Calculated properties

Calculations on CsNaF2 in R-3m (+1.5% biaxial strain in the (0001) plane) with DFT-PBE yield a calculated bandgap of 5.36 eV.
With PET-OMat-S (machine-learned potential), we obtain for hexagonal NaNbS2 in P63/mmc (in the NaNbSe2 lattice) a compression modulus of 41 GPa.
With DFT-PBE, we obtain for a nanosheet of germanium selenide (GeSe) a mean in-plane stiffness (2D Young's modulus) of 30.17 N/m.
Calculations on orthorhombic CdO4SnZn in Pmma (+0.8% (001) biaxial strain) with DFT-PBE yield a cell parameter a of 6.318 Å, a b-axis lattice constant of 3.333 Å, a cell length c of 8.990 Å, a ρ of 6.324 g/cc, a mean NN distance of 2.065 Å and a shortest Sn–neighbor distance in the first coordination shell of 2.003 Å.
With DFT-PBEsol, we obtain for trigonal ordered Sn0.25Ge0.5625Si0.1875 in P3m1 (uniaxial strain ∥ [0001]: +3%) a cell parameter a of 4.109 Å, a cell length c of 27.94 Å, a ρ of 4.929 g/cc, a mean NN distance of 2.510 Å, a shortest Si–neighbor distance in the first coordination shell of 2.441 Å and a maximum first-shell Si–neighbour separation r_max of 2.567 Å.
With DFT-PBEsol, we obtain for AlCNb2 MAX phase in P63/mmc (+1% (11-20) biaxial strain) an out-of-plane strain normal to (11-20) of -0.635 %.
Calculations on tetragonal HfO6RuSn2 in I4/m with DFT-PBEsol yield a net magnetization of 0.20 μ_B/atom.
With PET-OMat-S (machine-learned potential), we obtain for A15 triniobium aluminide in Pm-3n (+1% (110) biaxial strain) an energy relative to the unstrained structure of 1.460 meV/atom and an average in-plane normal stress (+ tensile, − compressive) of 1.316 GPa.
Calculations on tetragonal hafnium oxide (HfO2) in P42/nmc with optB88-vdW yield a cell volume per atom of 11.1 A^3/atom. In the lab, HfO2 (P21/c) shows a volume of 11.53 Å³/atom (diffraction).
With GW (G0W0 from PBEsol), we obtain for epsilon-iron monosilicide in P213 a calculated bandgap of 0.26 eV. Experiment gives FeSi (P213) a band gap of 0.06 eV (cubic, approximate, below 100 K; gap closes at higher temperature).
With r2SCAN+D3(BJ)-ATM, we obtain for hexagonal MoS2Se2W in P-6m2 (uniaxial strain ∥ [1-100]: +0.75%) an average electron effective mass of 0.41 m0.
With DFT-PBE, we obtain for Mg4ZrSiO8 in C2/m an E_form of -2.67 eV per atom.